{"formula": "cubic LiBa2TcO6", "sg": "Fm-3m", "xc": "HSE", "theoretical VBM–CBM gap [eV]": 2.3}
{"formula": "solid solution of 20 mol% GaP in GaAs, Mg-doped at a level of 10^18.9 cm⁻³, grown under hydrogen (10^−2 bar, 1000 °C, anion share 0.8) and thermally annealed at 500 °C", "xc": "r²SCAN", "log10 of the hole concentration in cm⁻³": 18.90, "log₁₀ of the solubility C_sol in cm⁻³": 19.88, "dopant chemical potential relative to saturation [eV]": -0.469}
{"formula": "HgBrCl", "sg": "Pmmn", "case": "(001) surface", "xc": "HSE06, with the vacuum from r²SCAN+rVV10", "HSE06 ionisation potential (IP) [eV]": 7.66, "electron affinity χ of the lowest-energy surface calculated with HSE06 [eV]": 5.12}
{"formula": "tetragonal Sc2Pt2In", "sg": "P4/mbm", "xc": "r²SCAN", "mass per unit volume [g/cm^3]": 10.38, "ΔE vs. competing phases [meV atom⁻¹]": 1, "energy of cohesion [eV atom⁻¹]": 5.51, "density of states at the Fermi energy [per eV per atom]": 0.51}
{"formula": "cubic LiScAu2", "sg": "Fm-3m", "xc": "r²SCAN+rVV10", "mass per unit volume [g/cm^3]": 10.79, "ΔE vs. competing phases [meV atom⁻¹]": 14, "energy of cohesion [eV atom⁻¹]": 4.05, "density of states at the Fermi energy [per eV per atom]": 0.57}
{"formula": "C15 SrPt2 (1 1 1) surface", "case": "alt. termination", "xc": "r²SCAN", "surface energy γ [J/m²]": 1.2}
{"formula": "1T-Sc2CCl2", "xc": "r²SCAN+rVV10", "mass per unit volume [g/cm^3]": 3.18, "ΔE vs. competing phases [meV atom⁻¹]": -59, "energy of cohesion [eV atom⁻¹]": 5.63}
{"formula": "hexagonal BaNiAs (10-12) surface", "sg": "P63/mmc", "case": "NM calculation", "xc": "GGA-PBE", "work function φ [eV]": 3.1}
{"formula": "orthorhombic lead hafnium oxide (PbHfO3)", "sg": "Pna21", "observed": "PbHfO3 (Pbam): volume = 13.97 Å³/atom (diffraction)", "xc": "r²SCAN", "average volume per atom [Å3/atom]": 14}
{"formula": "trigonal CaPb2F6", "sg": "P-3", "xc": "r²SCAN+rVV10", "average volume per atom [Å3/atom]": 15}
{"formula": "Si: silicon with 1 As and 1 B added, and 3 Si removed, structure b7c446", "xc": "PBEsol", "E_rel (start = 0) [eV]": -0.29}
{"formula": "rhombohedral sodium yttrium sulfide (NaYS2)", "sg": "R-3m", "observed": "volume = 22.49 Å³/atom (302 K, diffraction)", "xc": "r²SCAN", "average volume per atom [Å3/atom]": 23}
{"formula": "rhombohedral Cs2Rh3Pb5", "sg": "R-3m", "xc": "GGA-PBE", "average volume per atom [Å3/atom]": 32}
{"formula": "boron-doped silicon with a dopant concentration of 10^20 cm⁻³, grown at 1200 °C under a hydrogen partial pressure of 10^−2.5 bar and subsequently annealed at 400 °C", "xc": "r²SCAN", "remark": "an upper limit", "base-10 logarithm of the compensating charge per cubic centimeter": 12}
{"formula": "orthorhombic CsYZnTe3", "sg": "Cmcm", "observed": "density = 5.229 g/cm³ (orthorhombic, 153 K, X-ray density)", "xc": "r²SCAN+rVV10", "mass per unit volume [g/cm^3]": 5.21, "ΔE vs. competing phases [meV atom⁻¹]": -20, "energy of cohesion [eV atom⁻¹]": 3.70}
{"formula": "cubic NpAu2Pb", "sg": "Fm-3m", "xc": "r²SCAN", "ΔE_f [eV atom⁻¹]": -0.5}